Formula, Symmetry, Case, Functional, Remark, Result, experimental value
NbSi6C7, R3m, -, r²SCAN, -, average DOS within approximately ±0.4 eV of the Fermi level 0.161 states/eV per atom, -
CaMoS2Cl, I-4m2, "(100) slab, 3.8 Å film", PBE, doubtful: it includes the strain energy of another functional's geometry, surface energy σ 0.6 J/m^2, -
fluorite-type SrCl2, -, "(110) slab, 22.0 Å film", LDA, doubtful: it includes the strain energy of another functional's geometry, surface energy σ 0.4 J/m^2, -
InAl2Sb3, P3m1, "(11-20) slab, 4.5 Å film", HSE06@PBE, -, electron affinity (EA) 3.5 eV, -
ilmenite-type MgSnO3, R-3, "(0001) slab, 13.9 Å film", SevenNet-l3i5 (machine-learned potential), -, surface energy σ 0.8 J/m^2, -
InGaSe2, R3m, "sheet, 3 layers", PBE+D3(BJ), doubtful, ionization energy 5.7 eV, -
CoSe, P4/nmm, "sheet, 3 layers", PBE+D3(BJ), -, mean nearest-neighbour (NN) spacing 2.304 Å; height difference Δz between the highest and lowest atoms 13.53 Å; average interlayer distance d 5.314 Å, -
ordered TaS0.5Se1.5, R3m, "sheet, 2 layers", LDA, -, average DOS within approximately ±0.2 eV of the Fermi level 0.769 states/eV per atom, -
6H-SiC, -, "In_{Si} (site 3 of 3), 1 in 24", PBE, -, substitution energy E_sub 4.4 eV, -
ordered Hf0.75Zr0.25S2, P-3m1, "sheet, 2 layers", revPBE, -, directionally averaged hole effective mass (harmonic mean) 0.265 m_0, -
HfWN2, P-6m2, "Zr substituting for Hf, 11.1% Zr", PBE, -, lattice constant a 2.948 Å; c 5.920 Å; mean dopant–neighbour distance over the 6 closest atoms 2.367 Å; relative variation of the volume per atom 0.178 %, -
ordered Na0.5Li0.5O4Cl, Amm2, -, HSE06@PBE, -, calculated band gap E_g 7.5 eV, -
YSc3InN5, Cm, -, r2SCAN+rVV10, -, directionally averaged hole effective mass (harmonic mean) 0.679 m_0, -
PbMg2I3Br3, Pm, -, PBEsol+D3(BJ), -, atomic volume 30 Å³ per atom, -
Ga4Al3BN4As4, P3m1, "Se substituting for As (next to 3 Al and 1 Ga), 1 in 8", revPBE, doubtful: it includes the strain energy of another functional's geometry, substitution energy E_sub -0.8 eV, -
SnSSe, P63mc, "sheet, 1 layer", HSEsol, -, calculated band gap E_g 1.6 eV, "SnSSe (alloy, P-3m1): band gap 1.59 eV (nanostructure, diffuse reflectance)"
In2GaP3, Imm2, "(100) slab, 4.0 Å film", HSE06@PBE, -, calculated band gap E_g 2.4 eV, -
ordered Ge0.5Si0.5O2, P21/c, "neutral Si_{Ge}, 36-atom cell, from the pure elements", PET-OMat-S (machine-learned potential), -, formation energy -2.9 eV, -
Co3Ni2Si10, P-1, "Mn_{Ni}, 1 in 4", r²SCAN, doubtful, substitution energy E_sub 1.8 eV, -
Sb2Se3, Pnma, "sheet, 2 layers", LDA, doubtful, average electron effective mass 0.19 m_0, -
YScTa2O8, P2, "neutral Sc interstitial, 24-atom cell, from the pure elements", MACE-MPA-0 (machine-learned potential), -, formation energy 1.9 eV, -
NaCl-type SnP, -, "(001) slab, 16.8 Å film", revPBE, -, average DOS within approximately ±0.2 eV of the Fermi level 0.485 states/eV per atom, -
RuNi, P4/mmm, "(101) surface, 10.6 Å film", PBE, -, calculated band gap E_g 0.0 eV, -
TaSe2, P63/mmc, "sheet, 4 layers", optB88-vdW, -, workfunction 5.6 eV, "TaSe2 (P63/mmc): work function 5.5 eV (film, 4 layers, in-situ ultraviolet photoemission)"